First-principles data

CdB2I8 [P-3m1, No. 164] / SevenNet-l3i5+D3(BJ) (machine-learned potential) (remark: doubtful: it relaxed to a cell whose proportions differ from the given one's by over 8%; without LO-TO splitting) / highest phonon wavenumber at q = 0 (without LO–TO splitting) 623 cm⁻¹
HfZrSe4, nanosheet, uniaxial strain εxx = +3%, x ∥ shortest lattice vector / PBEsol / electron affinity 5.14 eV
1T-SnSe2 [P-3m1, No. 164], -2% biaxial strain parallel to (0001) / PBE+D3(BJ) / strain perpendicular to the (0001) plane 2.050 %
Zr2Ta [P3m1, No. 156] / optB88-vdW / N(E) within ~0.4 eV of EF 1.484 states/eV per atom
PtZnAl4 [I422, No. 97] / LDA / N(E) within ~0.2 eV of EF 0.349 states/eV per atom
In3GaSe2S2 [P3m1], +3% biaxial strain in the (0001) plane / PBE+D3 / calculated Eg 0.24 eV
Ca2SbCl [P3m1, No. 156] / PBE / average volume per atom 34.8 Å^3/atom
matlockite-type BaFCl [P4/nmm] / AM05 / Hill shear modulus 20.48 GPa / VRH Young's modulus 53.65 GPa / C11 78.83 GPa / C12 26.67 GPa / C13 36.52 GPa [expt.: C11 71.9 GPa (sound velocities), C12 28.2 GPa (sound velocities), C13 31.9 GPa (sound velocities)]
AuAg2Sn [Pmm2], -1.6% biaxial strain in the (010) plane / PET-OMAD-S (machine-learned potential) / average volume per atom 18.5 Å^3/atom
LiAg3Cl2Br2 [P4mm] / PET-OMAD-S (machine-learned potential) / lowest ω_opt(Γ) (< 0 if imaginary) -104.0 cm⁻¹
Ruddlesden-Popper Ba2RuO4 / PBEsol / average volume per atom 14.8 Å^3/atom
GaSe, sheet / r²SCAN / electron affinity 3.58 eV
In2V2O3S3 [C2], spins ferromagnetic / PBE / lattice constant a 10.82 angstrom / lattice parameter b 5.761 angstrom / lattice constant c 6.270 angstrom / ρ 4.633 g/cm3 / mean nearest-neighbor separation 2.147 angstrom / angle β between the conventional lattice vectors a and c 119.3 degrees
CaHfPt2 [Amm2, No. 38] / PET-OMAD-S (machine-learned potential) / heat of formation -0.87 eV/atom
AgGaSSe [P-6m2] / LDA (remark: doubtful: it includes the strain energy of another functional's geometry) / heat of formation -0.10 eV/atom
Ag3Ni [Pm-3m, No. 221] / EAM (force field) / average volume per atom 15.9 Å^3/atom